Compound, Symmetry, System, Functional, Remark, Volume per atom [Å³ per atom], experiment
Mn-Ru compound MnRu, #51, -, r2SCAN, -, 12, -
ScHAt2, #194, -, r2SCAN+D3(BJ), -, 26, -
Ba4MgSe5 (barium magnesium selenide), #166, -, PET-OMAD-S+D3(BJ) (machine-learned potential), -, 31, -
Pt-Au-In compound Pt2AuIn, #123, -, LDA, -, 16, -
OF2, I41/amd, at 2 GPa, HSE06+D3, doubtful: two programs disagree under rVV10, 14, -
KIrS2, P-3m1, -, PBEsol, -, 20, -
In6BAs7, #160, -, r2SCAN+D3(BJ)-ATM, -, 26, -
HfSe2 (hafnium selenide), #122, -, SCAN+rVV10, -, 31, -
Al4P2AsSb, #160, pressurized to 2 GPa, GFN1-xTB (tight binding), -, 22, -
Rb4HCl2Br, #10, +0.5% axial strain in the [100] direction, vdW-DF3-opt1, -, 34, -
CdHg3ZnS5 (cadmium mercury zinc sulfide), #44, pressurized to 2 GPa, PET-MAD-S 1.6 (machine-learned potential), -, 24, -
Y-Pd-Ag compound Y3PdAg2, #123, pressurized to 1.5 GPa, PBEsol, -, 22, -
Ga4AlSb3As2, #44, -, r2SCAN, -, 26, -
LaInO3 (lanthanum indium oxide), #194, under biaxial strain of +1.2% in the (0001) plane, PBEsol, -, 16, "unstrained LaInO3 (Pnma): volume 13.97 Å³/atom (295 K, diffraction)"
Ta2V3, Fmmm, at 12 GPa, r2SCAN, -, 14, -
InAl4NAs4, #160, -, r2SCAN, -, 21, -
2H-WS2, #194, +1% axial strain in the [11-20] direction, PET-OMAD-S+D3(BJ) (machine-learned potential), -, 17, unstrained WS2 (P63/mmc): volume 17.68 Å³/atom (diffraction)
4H-SiC, -, under biaxial strain of -0.5% in the (10-10) plane, GFN1-xTB (tight binding), -, 11, "unstrained SiC (24-layer polytype, R3m): volume 10.37 Å³/atom (diffraction)"
Ir2SbAsSe2, #4, -, r2SCAN, -, 19, -
W2SeO5, #139, -, PET-OMAD-S (machine-learned potential), -, 16, -
NbMo3, P42/mmc, -, PBEsol, -, 16, -
Al2NP, P3m1, +1.6% biaxial strain in the (11-20) plane, r2SCAN, -, 15, -
Al3B2As5, #160, under biaxial strain of +2.4% in the (10-10) plane, PBEsol, -, 20, -
FeCoPt2, P4/mmm, -, HSE06, -, 14, -